Simulation summary

InP, under uniaxial strain of -1.5% in the [111] direction | DFT-LDA | mean atomic volume 24.9 Å³ per atom [expt.: unstrained InP (F-43m): volume 25.41 Å³/atom (diffraction)]
AlPO4 (I-4), at 4 GPa | DFT-LDA (remark: doubtful: it relaxed to a cell whose proportions differ from the given one's by over 8%) | mean atomic volume 11.3 Å³ per atom [expt.: AlPO4 (P3221) at ambient pressure: volume 12.88 Å³/atom (298 K, diffraction)]
tetragonal AlGa2N3 (I-4m2) | optB88-vdW | electron effective mass 0.20 mₑ
RuMo3N4 (P-6m2) | DFT (PBEsol) | N(E) within ~0.2 eV of E_F 0.526 states/eV per atom
Cu, under uniaxial strain of +2% in the [111] direction | LDA (VWN) | N(E) within ~0.2 eV of E_F 0.296 states/eV per atom | ⟨v_F⟩ 10.97 10⁵ m/s | direction-averaged Drude plasma frequency 9.086 eV | basal-plane Drude plasma energy ħω_p 9.099 eV | Drude ħω_p (c-axis component) 9.060 eV | ρ_0λ averaged over transport directions 6.569 10⁻¹⁶ Ω m² [expt.: unstrained Cu (Fm-3m): plasma energy 9 eV (approximate, Drude plasma energy), plasma energy 9.3 eV (bulk), plasma energy 9.3 eV (bulk, Drude parameter)]
Cu3Au-type Ir3Nb, in the HfIr3 lattice | PET-MAD-S 1.6 (machine-learned potential) (remark: without LO-TO splitting) | top zone-centre optical mode 155 1/cm
trigonal HfNW (P3m1) | DFT (PBEsol) | Debye temperature from elastic constants 416.0 K
hexagonal close-packed Re | EAM (force field) | lowest optical-branch frequency at the BZ center (negative for an imaginary mode) 126.9 1/cm